Simulation summary

* Be2PN3 (space group Cmc2_1, #36), ε_[001] = +0.75%, uniaxial: MACE-MPA-0 (machine-learned potential) strain energy 0.728 meV atom⁻¹, axial stress under uniaxial loading (tensile positive) 3.924 GPa
* HgCd6Se3Te4 (space group R3m, #160): r²SCAN (remark: without LO-TO splitting) highest-frequency Γ mode without LO–TO splitting 189 cm⁻¹
* SnCdSr4P2As2 (space group Pm, #6): r²SCAN density 4.341 g/cm^3, average distance from each atom to its closest neighbor 2.747 Å, unit-cell parameter a 7.787 Å, lattice parameter b 4.328 Å, lattice constant c 9.607 Å, conventional-cell β 110.4 deg
* rhombohedral KNbO3 (space group R3m), +3% shear strain between [11-20] and [1-100]: PBEsol (remark: without LO-TO splitting) highest-frequency Γ mode without LO–TO splitting 572 cm⁻¹ [measured: unstrained KNbO3 (R3m): highest zone-centre phonon 600 cm⁻¹ (A1(TO) frequency)]